{"compound": "cubic K2SnBr6", "space_group": "Fm-3m", "method": "r²SCAN", "volume [Å³/atom]": 33.4}
{"compound": "B4Rh5", "space_group": "P6_3/mmc", "system": "at a pressure of 5 GPa", "method": "r²SCAN", "volume [Å³/atom]": 10.6, "experimental value": "B4Rh5 (P63/mmc) at ambient pressure: volume 10.72 Å³/atom (diffraction)"}
{"compound": "C5Nb2V2W", "space_group": "R-3m", "system": "(0001) in-plane biaxial strain of +2%", "method": "GGA-PBEsol", "volume [Å³/atom]": 10.2}
{"compound": "neodymium orthoborate", "space_group": "Pnma", "system": "at a pressure of 3 GPa", "method": "GGA-PBEsol", "volume [Å³/atom]": 11.1, "experimental value": "NdBO3 (Pnma) at ambient pressure: volume 11.73 Å³/atom (diffraction)"}